Computed values

crystal & symmetry & system & experimental value & theory & remark & result \\
\hline
Au3Mn & P6_3/mmc & - & - & DFT (r2SCAN) & - & largest local moment 4.36 Bohr magnetons; volume magnetization μ0M 0.00 T; magnitude of the spin polarisation P at the Fermi energy 0.00 %; FM stabilisation energy against the most favourable competing order -19 meV per magnetic atom \\
AlFe4Ge & C2/m & - & - & the filling of voids (a learned potential's choice of filling) & - & moles of N atoms taken up per mole of host formula units 2 \\
ScFe8Ga4 & I4/mmm & - & - & DFT (r2SCAN) & - & V/N 13.7 A^3/atom \\
FeSi-type BeAu & - & (201) facet & - & DFT (r2SCAN) & - & E_vac − EF 5.05 eV \\
InYSe2 & R-3m & - & - & r2SCAN+rVV10 & - & ρ 5.36 g cm⁻³; signed distance to the hull of all other phases (positive above) 33 meV atom⁻¹; cohesive energy 4.60 eV/atom \\
AlTi3C4 & Pm-3m & - & - & DFT (r2SCAN) & - & magnetization M 0.00 Bohr magnetons per atom \\
Sc5Ni2Bi & I4/mcm & - & - & DFT (r2SCAN) & - & incompressibility 56 GPa \\
Co5O8 & F-43m & (100) facet & - & DFT (r2SCAN) & - & E_vac − EF 5.69 eV \\
BaMn2O4 & Pbcm & - & - & r2SCAN+U & - & formation energy per atom -2.33 eV/atom \\
CdAlSbTe & R3m & - & - & AFQMC on cohesion (with the RPA's size correction) & - & E_coh (AFQMC) 2.879 eV/atom; relative correlation contribution to the cohesive energy 47 % \\
NaPtPb2 & Cmcm & - & - & revTPSS & - & V/N 24.7 A^3/atom \\
Cu3PS4 & I-42m & - & Cu3PS4 (Pmn21): volume = 17.52 Å³/atom (diffraction) & hybrid DFT (HSE06) & - & V/N 17.6 A^3/atom \\
InCuEr & P-62m & - & - & DFT (r2SCAN) & - & formation energy per atom -0.50 eV/atom \\
MoCa2O5 & C2 & - & - & derived from AFQMC on cohesion (with the RPA's size correction) & - & cohesive energy gain due to electron correlation 2.56 eV/atom \\
Al5FeHo & P4/mmm & - & - & DFT (r2SCAN) & - & V/N 17.3 A^3/atom \\
ScAsO3 & R3m & (10-11) facet & - & DFT (r2SCAN) & may be polar & E_surf 1.73 J m⁻² \\